First-principles data

| formula | space group | system | theory | remark | top zone-centre optical mode [cm⁻¹] | expt. |
|---|---|---|---|---|---|---|
| IrRhZnAl | #216 | - | SevenNet-l3i5 (machine-learned potential) | without LO-TO splitting | 266 | - |
| SiBiTe3 | #148 | - | LDA | without LO-TO splitting | 496 | - |
| BaPbF4 | #123 | - | GGA-PBEsol | without LO-TO splitting | 323 | - |
| NaBiSe2 | #166 | - | r²SCAN | without LO-TO splitting | 169 | - |
| SrMg2La | P4/mmm | - | vdW-DF3-opt2 | without LO-TO splitting | 183 | - |
| AlB2-type MgB2 | #191 | sheared by +4.5% between the [1-100] and [11-20] axes | LDA | without LO-TO splitting | 708 | - |
| NaH3N3C3O3Cl | #160 | biaxial ε∥ = -1.5%, (0001) plane | r2SCAN+D4 | without LO-TO splitting | 3283 | - |
| SrGaAs | #156 | - | r²SCAN | without LO-TO splitting | 203 | - |
| ScNi6P4 | P-6m2 | - | GGA-PBEsol | without LO-TO splitting | 423 | - |
| Al2PAs | #166 | - | GFN1-xTB (tight binding) | without LO-TO splitting | 438 | - |
| NbPtIn | #216 | - | GGA-PBEsol | without LO-TO splitting | 189 | - |
| delafossite AgAlO2 | R-3m | - | GGA-PBEsol | without LO-TO splitting | 693 | highest zone-centre phonon 711 cm⁻¹ (3-layer polytype, powder, Raman) |
| Al3NP2 | P63mc | at 7.5 GPa | r²SCAN | without LO-TO splitting | 794 | - |
| Heusler FeCo2In | #225 | - | r²SCAN | without LO-TO splitting | 241 | - |
| Rb2HfIBr5 | #107 | - | GGA-PBEsol | without LO-TO splitting | 198 | - |
| MgZnGeS4 | #82 | in the unit cell of CdZnGeS4 | r²SCAN | without LO-TO splitting | 378 | - |
| Ti6PdPt | #200 | biaxial ε∥ = +1.5%, (110) plane | PET-OMat-S (machine-learned potential) | without LO-TO splitting | 314 | - |
| hexagonal CdTe | - | biaxial ε∥ = +3%, (11-20) plane | GGA-PBEsol | without LO-TO splitting | 136 | unstrained CdTe (F-43m): highest zone-centre phonon 141 cm⁻¹ (Raman scattering) |
| RuCu | #123 | - | PET-OMAD-S (machine-learned potential) | without LO-TO splitting | 248 | - |
| V3W5 | #229 | biaxial ε∥ = +1.5%, (110) plane | GGA-PBEsol | without LO-TO splitting | 301 | - |
| CdB2PbO6 | #148 | (10-10) in-plane biaxial strain of +2.4%, no out-of-plane cell relaxation | r²SCAN | without LO-TO splitting | 1193 | - |
| ScZr2MgN | #123 | - | PET-OMat-S (machine-learned potential) | without LO-TO splitting | 508 | - |
| Pb3SnS2Se2 | #166 | - | GGA-PBEsol | without LO-TO splitting | 220 | - |
| MoTlOCl4 | #5 | biaxial ε∥ = +1.5%, (100) plane | r2SCAN+rVV10 | without LO-TO splitting | 902 | - |